Simulation summary

compound & symmetry & case & functional & remark & V/N [Å³ per atom] & lab value \\
\hline
sphalerite (zinc(II) sulfide) & - & at 5 GPa & PET-OMat-S (machine-learned potential) & - & 19.0 & ZnS (F-43m) at ambient pressure: volume 19.09 Å³/atom (diffraction) \\
NaCl-type strontium monotelluride & - & - & GGA-PBEsol & - & 36.2 & - \\
D022 TaAl3 & I4/mmm & - & r²SCAN & - & 15.7 & volume 15.75 Å³/atom (293 K, diffraction) \\
cubic gallium monophosphide & - & - & GGA-PBE & - & 21.3 & volume 20.24 Å³/atom (diffraction) \\
c-boron nitride & - & - & PW91 & - & 5.9 & volume 5.91 Å³/atom (diffraction) \\
alpha-elemental tin & Fd-3m & at 1 GPa & GGA-PBEsol & - & 34.2 & Sn (Fd-3m) at ambient pressure: volume 34.19 Å³/atom (diffraction) \\
L21 Au2InY & - & - & GGA-PBEsol & - & 20.4 & volume 20.47 Å³/atom (diffraction) \\
orthorhombic IrPtW2 & Pmm2 & - & r²SCAN & - & 15.0 & - \\
cubic LiSr & Pm-3m & - & r²SCAN & - & 39.0 & - \\
cubic calcium difluoride & - & +1.5% equibiaxial strain in (001) & PET-OMat-S (machine-learned potential) & - & 14.3 & unstrained CaF2 (Fm-3m): volume 13.59 Å³/atom (298 K, diffraction) \\
D022 niobium trialuminide & I4/mmm & - & DFT-LDA & - & 15.3 & - \\
trigonal FNa2 & P-3m1 & - & PET-MAD-S 1.6 (machine-learned potential) & - & 19.8 & - \\
Na2Te & Fm-3m & +1.6% uniaxial strain along [110] & GGA-PBE & - & 33.6 & unstrained Na2Te (Fm-3m): volume 32.42 Å³/atom (diffraction) \\
antifluorite dilithium sulfide & - & +1.2% equibiaxial strain in (111) & GGA-PBEsol & - & 15.4 & unstrained Li2S (Fm-3m): volume 15.62 Å³/atom (diffraction) \\
trigonal AsIn2P & P3m1 & - & PET-OMAD-S (machine-learned potential) & - & 26.8 & - \\
cubic InW & Pm-3m & - & PW91 & - & 18.2 & - \\
calcite-type scandium orthoborate & - & at 4.5 GPa & GGA-PBEsol & - & 9.7 & ScBO3 (R-3c) at ambient pressure: volume 9.93 Å³/atom (diffraction) \\
K & Im-3m & - & GGA-PBEsol & doubtful & 70.7 & volume 71.77 Å³/atom (66 K, diffraction) \\
cubic Cl3INa4 & Pm-3m & - & PET-OMAD-S (machine-learned potential) & - & 25.3 & - \\
fcc copper & - & at 4 GPa & r²SCAN & - & 11.2 & Cu (Fm-3m) at ambient pressure: volume 11.79 Å³/atom (293 K, diffraction) \\
tetragonal CHfSiZr & P4/mmm & - & AM05 & - & 15.6 & - \\
hexagonal diamond Si & P63/mmc & at 8 GPa & Tersoff (force field) & - & 18.7 & Si (Fd-3m) at ambient pressure: volume 20.02 Å³/atom (diffraction) \\
rhombohedral Al4C3 & R-3m & - & GGA-PBE & - & 11.7 & volume 11.42 Å³/atom (diffraction) \\
wurtzite GeSi & - & -1.6% equibiaxial strain in (0001) & Tersoff (force field) & - & 20.8 & - \\
tetragonal CoNiSi2 & P4/mmm & - & r²SCAN & - & 10.6 & - \\
TaMo & Pm-3m & - & GGA-PBE & - & 16.9 & - \\
tetragonal AgAlNi & I4mm & - & PET-OMat-S (machine-learned potential) & - & 14.1 & - \\
tetragonal GeSi2Sn & P-4m2 & -1.5% equibiaxial strain in (001) & r²SCAN & - & 23.7 & - \\
hexagonal Mo3N4Zr & P-6m2 & - & optB88-vdW & - & 10.6 & - \\
trigonal CHfN2Ti2 & P-3m1 & - & PW91 & - & 10.6 & - \\
trigonal AlN2Sc & P3m1 & -3% equibiaxial strain in (0001) & PET-OMat-S (machine-learned potential) & - & 12.2 & - \\
tetragonal N2Sr2Zn & I4/mmm & - & GGA-PBEsol & - & 18.6 & volume 19.24 Å³/atom (diffraction) \\